Simulation summary

TiAg (Pmma) / PBEsol / volume: 16.3 Å^3/atom; vs lab value: TiAg (P4/mmm): volume 17.17 Å³/atom (diffraction)
CuZn3Te4 (P-43m) / MACE-MPA-0 (machine-learned potential) / volume: 29.3 Å^3/atom
CaLaAsTe (R3m) / r2SCAN / volume: 31.2 Å^3/atom
MgNbCu<sub>4</sub> (F-43m) / optPBE-vdW / volume: 14.2 Å^3/atom
TiSi<sub>4</sub>C<sub>5</sub> (I-4), (001) in-plane biaxial strain of +1.2% / revTPSS / volume: 11.0 Å^3/atom
Li<sub>2</sub>HfIn<sub>3</sub> (P4/mmm) / PBEsol / volume: 19.0 Å^3/atom
MgCdHgSeTe2 (P1) / SCAN+rVV10 / volume: 31.5 Å^3/atom
Sc2InYN4 (R-3m) / r2SCAN / volume: 12.6 Å^3/atom
PbAg<sub>2</sub>SiSTe<sub>3</sub> (Cm) / LDA / volume: 27.3 Å^3/atom
ScAlPAs (Cm) / PET-OMat-S (machine-learned potential) / volume: 24.7 Å^3/atom
ZrAl2Si2 (P-3m1) / r2SCAN / volume: 18.1 Å^3/atom
KLiZnTe<sub>2</sub> (I-4m2) / PET-OMAD-S (machine-learned potential) / volume: 27.5 Å^3/atom